{"formula": "RbAlGe2O6", "sg": "P1", "xc": "r²SCAN+rVV10", "enthalpy of formation [eV per atom]": -2.26}
{"formula": "hexagonal CsCuZn2Se3", "sg": "No. 194", "xc": "HSE", "magnetic moment per atom [μ_B/atom]": 0.00}
{"formula": "tetragonal Cs2ZrI4Cl2", "sg": "No. 139", "xc": "r²SCAN+rVV10", "enthalpy of formation [eV per atom]": -1.77}
{"formula": "SrGe", "sg": "Pnma", "xc": "r²SCAN", "V/N [A^3/atom]": 28.6, "experimental value": "SrGe (Cmcm): volume = 28.46 Å³/atom (diffraction)"}
{"formula": "CaCuO2", "sg": "Cmcm", "xc": "GGA-PBEsol", "density ρ [g/cm3]": 4.57}
{"formula": "ThV2F8", "sg": "P422", "xc": "r²SCAN+U", "density ρ [g/cm3]": 3.72}
{"formula": "monoclinic Li2CO3 (lithium carbonate)", "sg": "No. 5", "xc": "HSE", "theoretical band gap [eV]": 7.24, "experimental value": "Li2CO3 (C2/c): optical gap = 7.5 eV (roughly, between 7.1 and 7.6 eV by the onset's assumed shape, at 295 K, by reflection electron energy loss spectroscopy)"}
{"formula": "Zn2GeTe4", "sg": "I-4", "xc": "HSEsol", "V/N [A^3/atom]": 29.1}
{"formula": "tetragonal KMgBi", "sg": "No. 129", "xc": "r²SCAN with spin-orbit coupling", "signed inversion gap at the r2SCAN level (positive if normal, negative if inverted) [eV]": 0.43}
{"formula": "Ni4O5", "sg": "Cmcm", "xc": "r²SCAN", "largest atom-resolved magnetic moment [μ_B]": 1.68, "spontaneous magnetization [T]": 0.01, "unsigned degree of spin polarisation at EF [%]": 36, "min(E_non-FM) − EFM [meV per magnetic atom]": -120}
{"formula": "monoclinic CuCr3V2S8", "sg": "No. 8", "xc": "r²SCAN", "theoretical band gap [eV]": 0.21}
{"formula": "tetragonal ScRhPt2", "sg": "No. 123", "xc": "r²SCAN", "G [GPa]": 109, "modulus of elasticity [GPa]": 279}
{"formula": "triclinic NiAl3O6", "sg": "No. 1", "xc": "r²SCAN+U", "bulk modulus [GPa]": 240}
{"formula": "tetragonal PdPb5Bi4", "sg": "No. 82", "xc": "GGA-PBE", "enthalpy of formation [eV per atom]": -0.04}
{"formula": "ScCrO3", "sg": "Pnma", "xc": "GGA-PBE", "V/N [A^3/atom]": 10.1}
{"formula": "TlYS2", "sg": "R-3m", "xc": "GGA-PBE", "V/N [A^3/atom]": 26.5}